ordered Cd0.75Zn0.25O in No. 31, S atom occupying an O lattice site (SO) (site 2 of 3), 1 in 16; LC-ωPBE; calculated widest gap near the Fermi level 6.383 eV; calculated gap between filled and empty levels 6.383 eV [measured: undoped Cd0.75Zn0.25O (alloy, Fm-3m): optical gap 2.8 eV]
Sc4Bi2O in No. 139; r²SCAN (remark: doubtful: it relaxed to a cell whose proportions differ from the given one's by over 8%); bulk modulus 80 GPa
TiNbMoAl5 in No. 123, neutral antisite Al on the Mo sublattice (AlMo), 32-atom cell; LDA; density of states within about 0.4 eV of the Fermi level 0.537 states/eV per atom
InSeF in C2/m; r2SCAN+D3(BJ); volume 21.2 Å³ per atom
ordered GeSe0.5Te0.5 in No. 26, two-dimensional (2D) nanosheet, 1 layer; GW (G₀W₀@r2SCAN); calculated band gap 1.59 eV
BaLa3TeS3 in No. 74; SevenNet-l3i5 (machine-learned potential); shear modulus (Hill average) 25.86 GPa; Young's modulus (Hill average) 68.50 GPa; highest zone-centre vibration of the computed cell 219.3 cm⁻¹; energy of mixing from BaLa3Te4 and BaLa3S4 in the Cmmm structure 83.10 meV/atom; Poisson's ratio (Hill average) 0.324; longitudinal speed of sound in a polycrystal 4.256 km/s
Cd2OS in No. 36, (110)-oriented surface, 10.5 Å film; HSE (remark: doubtful: the cells may differ in a second way, such as a distortion that only some of them made, so their differences needn't come from the stated change); calculated band gap 1.74 eV
Ba4AuAg2 in C2/m; r²SCAN; calculated band gap 0.00 eV
Rh2Pd7 in P-31m, (10-10) surface, 12.3 Å film; r²SCAN; work function 4.69 eV
Y3ScO6 in No. 36, neutral antisite Sc on the Y sublattice (ScY) (6-fold site), 40-atom cell; HSE; calculated widest gap near the Fermi level 5.448 eV; calculated gap between filled and empty levels 5.448 eV
PdTeSe in No. 11, neutral vacant Se site (VSe), 48-atom cell; MS1; density of states within about 0.4 eV of the Fermi level 0.416 states/eV per atom
Hf4GaGeC2 in P-6m2, F substituting for C, 1 in 8; HSE; substitution energy 0.32 eV
CaNb2O6 in No. 12; LDA; calculated band gap 3.59 eV
chalcopyrite CuInSe2, W atom occupying an In lattice site (WIn), 1 in 10; AM05 (remark: doubtful: it includes the strain energy of another functional's geometry); substitution energy 3.37 eV
MgTeMoO6 in No. 18; r2SCAN+rVV10; onset of strong absorption (10 per μm) 3.433 eV; reflectance at 589 nm 15.85 %; refractive index at 589 nm 2.323; extinction coefficient at 589 nm 0.000; refractive index at 193 nm 2.340; extinction coefficient at 193 nm 0.950
Ca2LaInS4 in No. 10; r²SCAN; shear modulus (Hill average) 25.91 GPa; Young's modulus (Hill average) 66.75 GPa; Poisson's ratio (Hill average) 0.288; longitudinal speed of sound in a polycrystal 4.823 km/s; transverse speed of sound in a polycrystal 2.632 km/s; elastic Debye temperature 296.4 K
Ba4Ni in No. 43; r²SCAN; lattice constant a 14.90 Å; lattice constant b 15.26 Å; lattice constant c 9.139 Å
FePd3 in R-3m, (11-20) surface, 5.4 Å film; HSE (remark: doubtful: it includes the strain energy of another functional's geometry); surface energy 1.55 J/m²
CdZn2S2Se in No. 160, (11-20)-oriented surface, 9.8 Å film; Stillinger-Weber (force field); surface energy 0.93 J/m²
Sc2InN3 in No. 15, neutral vacant Sc site (VSc) (site 1 of 2), 36-atom cell; LDA (remark: doubtful: the moment doesn't fit the electron count, so bands are partly filled on this k-mesh); net spin moment of the cell 1.665 μB; largest spin moment on one atom 0.264 μB
Zr2V3Al in No. 166; HSE; density of states within about 0.4 eV of the Fermi level 1.157 states/eV per atom; shear modulus (Hill average) 26.15 GPa; Young's modulus (Hill average) 73.86 GPa; elastic constant C11 156.2 GPa; elastic constant C12 129.3 GPa; elastic constant C13 124.0 GPa
BaZn2AlGe in I4mm, neutral Ge vacancy, 25-atom cell; r²SCAN; density of states within about 0.4 eV of the Fermi level 0.329 states/eV per atom
Ir3InAl2 in No. 123; HSE; density of states within about 0.4 eV of the Fermi level 0.198 states/eV per atom
ordered Hf0.5Zr2.5In2 in No. 123; PET-OMat-S (machine-learned potential); lowest optical phonon at the zone centre (negative if imaginary) 41.23 cm⁻¹
ordered K2Na0.5Li0.5BP2 in No. 8; SOGGA; formation energy -0.31 eV per atom
HfAuIn in No. 187, (11-20)-oriented surface, 7.0 Å film; GGA-PBEsol; density of states within about 0.2 eV of the Fermi level 0.856 states/eV per atom
Ti4Fe3Pd in No. 123; r2SCAN+rVV10 (remark: doubtful); density of states within about 0.4 eV of the Fermi level 0.723 states/eV per atom; spin polarisation near the Fermi level -6.70 %; largest spin moment on one atom 1.995 μB
V5GaAl2, (100) film, about 9 Å thick ({110} on the underlying tetragonal axes), with Zn for the outermost Al; r²SCAN; work function 4.43 eV
Y3Si4 in No. 63, Ge atom occupying a Si lattice site (GeSi) (next to 2 Si), 1 in 16; OFR2 (remark: doubtful: it includes the strain energy of another functional's geometry); substitution energy -0.11 eV
PdGeSe4, neutral vacant Se site (VSe) (next to 2 Ge and 1 Pd) in a sheet, 36-atom cell; r²SCAN; height between the outermost atoms 3.104 Å; mean outward shift of the defect site's first shell of neighbours 0.202 Å; largest shift of a host atom 0.385 Å
BiBaBS4 in P-1, #2, Zn at the B position, 1 of 6 replaced; r²SCAN; substitution energy 1.86 eV
CsZnAgS2 in No. 67; r2SCAN-L (remark: doubtful); hole mass (harmonic mean over directions) 0.844 m_e